{"formula": "SbCl5", "sg": "P63/mmc", "xc": "optB86b-vdW", "density [g/cm³]": 2.67, "energy above competing phases [meV/atom]": 34}
{"formula": "Ag2 Ra1 Se4 Sn1", "sg": "No. 23", "xc": "r2SCAN+rVV10", "density [g/cm³]": 6.32, "energy above competing phases [meV/atom]": -28, "cohesive energy [eV/atom]": 3.63}
{"formula": "Ba2 O6 Re1 Sc1", "sg": "No. 225", "xc": "r2SCAN", "energy of formation [eV per atom]": -2.96}
{"formula": "Al1 H2 S4 Sc1", "sg": "No. 1", "xc": "G0W0 with the Bethe-Salpeter equation (from r2SCAN)", "energy of the lowest direct exciton by G0W0 and the Bethe-Salpeter equation [eV]": 3.74, "calculated binding energy of the exciton that the optical gap counts [eV]": 0.79}
{"formula": "Bi3 Hg2 K3", "sg": "No. 63", "xc": "LDA", "energy of formation [eV per atom]": -0.37}
{"formula": "Cu1 Ga1 Se3 Zn1", "sg": "No. 9", "xc": "r2SCAN", "density [g/cm³]": 5.44, "energy above competing phases [meV/atom]": 14, "cohesive energy [eV/atom]": 3.28}
{"formula": "Co2TeO6", "sg": "P2", "xc": "r2SCAN+U", "density [g/cm³]": 6.49, "energy above competing phases [meV/atom]": 36}
{"formula": "Pd2 Si3 Ta3", "sg": "No. 63", "xc": "PBE", "energy of formation [eV per atom]": -0.56}
{"formula": "Rb2Ti3Ru3Te6", "sg": "P-6", "xc": "r2SCAN", "density [g/cm³]": 5.86, "energy above competing phases [meV/atom]": 69, "cohesive energy [eV/atom]": 4.20}
{"formula": "tetragonal Rb2KInF6", "xc": "PBE", "energy of formation [eV per atom]": -2.73}
{"formula": "O5 Os1 P1", "sg": "No. 15", "xc": "r2SCAN", "volume [Å³ per atom]": 12.3}
{"formula": "Eu1 P1 Se3", "sg": "No. 14", "xc": "r2SCAN", "volume [Å³ per atom]": 26.5, "expt.": "volume 26.50 Å³/atom (diffraction)"}
{"formula": "monoclinic CrCl3", "xc": "r2SCAN+rVV10", "lead of parallel spins with both orders on one structure [meV per magnetic atom]": -0.1, "change of the lead of parallel spins for each 1% more volume [meV per magnetic atom]": 0.01, "size of the moments with parallel spins over that in the opposed order": 1.00, "excess volume of parallel spins over the opposed order [%]": 0.01, "size of the change in the lead of parallel spins for 1% more volume [meV per magnetic atom]": 0.01, "size of the change of volume that would bring the two orders level [%]": 7.3}
{"formula": "O1 V1", "sg": "No. 63", "xc": "r2SCAN+U", "energy of formation [eV per atom]": -2.09, "expt.": "O1 V1 (face-centred cubic, Fm-3m): formation enthalpy -431.8 kJ/mol (298 K)"}
{"formula": "Ca1 Ga1 N2 Na1", "sg": "No. 10", "xc": "r2SCAN+rVV10", "density [g/cm³]": 4.03, "energy above competing phases [meV/atom]": 93, "cohesive energy [eV/atom]": 3.81}
{"formula": "Ba1 Hg2 O4 Sr1", "sg": "No. 12", "xc": "r2SCAN", "energy of formation [eV per atom]": -1.81}
{"formula": "C1 La2 Mn2 Si2", "sg": "No. 12", "xc": "r2SCAN", "density [g/cm³]": 5.75, "cohesive energy [eV/atom]": 5.02, "states at Fermi level [per eV per atom]": 0.169}
{"formula": "Ba1 Gd1 H6 Rb1", "sg": "No. 4", "xc": "r2SCAN", "density [g/cm³]": 4.49, "energy above competing phases [meV/atom]": 33, "cohesive energy [eV/atom]": 2.85}
{"formula": "AgCuO2", "sg": "R-3m", "xc": "r2SCAN", "calculated band gap [eV]": 0.25}
{"formula": "Al2 Lu2 O7 Sr1", "sg": "No. 139", "xc": "r2SCAN", "density [g/cm³]": 7.71, "energy above competing phases [meV/atom]": 38, "cohesive energy [eV/atom]": 6.64}
{"formula": "Al3 H1 Te4", "sg": "No. 5", "case": "no spin", "xc": "HSE06", "calculated band gap [eV]": 1.31}
{"formula": "α-LaB3O6", "case": "gap: HSE06, wavelength: 589, thickness: 500", "xc": "an independent-particle absorption spectrum (r2SCAN, shifted to HSE06's gap)", "calculated height of the onset of absorption above the band gap [eV]": 0.03, "spread of the onset of absorption between polarisations [eV]": 0.16, "absorption coefficient at 589 nm [per μm]": 0.00, "limiting solar efficiency of a film 500 nm thick [%]": 0.0, "Abbe number": 77.1}
{"formula": "cubic CaMn7O12", "xc": "r2SCAN", "density [g/cm³]": 5.14, "energy above competing phases [meV/atom]": -9, "cohesive energy [eV/atom]": 5.17, "states at Fermi level [per eV per atom]": 0.13}
{"formula": "Ga1 Mn1 O6 Sc2", "sg": "No. 160", "xc": "r2SCAN", "density [g/cm³]": 4.68, "cohesive energy [eV/atom]": 6.05}
{"formula": "Cu1 Mn4 Ru1", "sg": "No. 129", "xc": "r2SCAN", "largest atomic moment [μB]": 3.73, "magnetisation [T]": 0.00, "size of the spin polarisation at Fermi level [%]": 0.0, "lead of parallel spins over the best other order [meV per magnetic atom]": -321}
{"formula": "LuAlO3 perovskite", "xc": "an optimally tuned hybrid (PBE-based, with a spin-orbit correction)", "calculated excess of the least direct gap over the band gap, by the optimally tuned hybrid [eV]": 0.00}
{"formula": "Ca1 Na1 Sb1", "sg": "No. 62", "xc": "r2SCAN", "volume [Å³ per atom]": 29.1}
{"formula": "Mn2 Na1 Ni1 O6", "sg": "No. 12", "xc": "r2SCAN+U", "energy of formation [eV per atom]": -1.70}
{"formula": "Heusler Fe2VAl", "xc": "PBE", "energy of formation [eV per atom]": -0.43}
{"formula": "B3 Li3 O8 Zn2", "sg": "No. 38", "xc": "r2SCAN", "volume [Å³ per atom]": 9.4}
{"formula": "F3 Rb1 V1", "sg": "No. 221", "xc": "r2SCAN+U+rVV10", "calculated least direct gap [eV]": 3.37}
{"formula": "Ca2Co3Fe2O10", "sg": "P1", "xc": "r2SCAN", "largest atomic moment [μB]": 3.78, "lead of parallel spins over the best other order [meV per magnetic atom]": -6}